| crystal | symmetry | method | result | lab value |
|---|---|---|---|---|
| K2BeZnP2 | Pmmn | HSE06 hybrid DFT | calculated least direct gap 1.65 eV | - |
| CoP2 (cobalt diphosphide) | P21/c | r2SCAN meta-GGA | calculated least direct gap 0.58 eV | band gap = 0.34 eV (powder, temperature dependence of resistivity) |
| LuMoO4Cl | P-1 | r2SCAN meta-GGA | calculated least direct gap 3.50 eV | - |
| Ba3Cu2H8 | R-3m | HSE06 hybrid DFT | calculated least direct gap 3.16 eV | - |
| Ba2Be4Al2O9 | P3 | r2SCAN meta-GGA | calculated least direct gap 4.82 eV | - |
| SrAl2Se4 | Cccm | HSE06 hybrid DFT | calculated least direct gap 4.14 eV | - |
| LiMgI3 | P-31m | HSE06 hybrid DFT | calculated least direct gap 4.26 eV | - |
| KNO2 (potassium nitrite) | Imm2 | HSE06 hybrid DFT | calculated least direct gap 4.62 eV | - |
| Na3YIBr5 | Fdd2 | r2SCAN+rVV10 | calculated least direct gap 4.04 eV | - |
| Cs2SnO3 (cesium stannate) | Cmcm | HSE06 hybrid DFT | calculated least direct gap 4.19 eV; calculated band gap with spin-orbit coupling 4.18 eV | - |
| BiSF | P21/m | HSE06 hybrid DFT | calculated least direct gap 2.29 eV | - |
| NaTaO3 (sodium tantalate) | R-3 | HSE06 hybrid DFT | calculated least direct gap 6.39 eV | NaTaO3 (orthorhombic perovskite, Pnma): band gap = 4.0 eV |
| Ca3(CN2)S2 | P-3m1 | r2SCAN meta-GGA | calculated least direct gap 3.38 eV | - |
| Pb2TeI2 | P-3m1 | HSE06 hybrid DFT | calculated least direct gap 2.00 eV | - |
| tetragonal BiOI | P4/nmm | HSE06 hybrid DFT | calculated least direct gap 2.60 eV | smallest direct gap = 1.94 eV (298 K, optical absorption) |
| KAgThCl6 | P-3 | r2SCAN+rVV10 | calculated least direct gap 3.61 eV | - |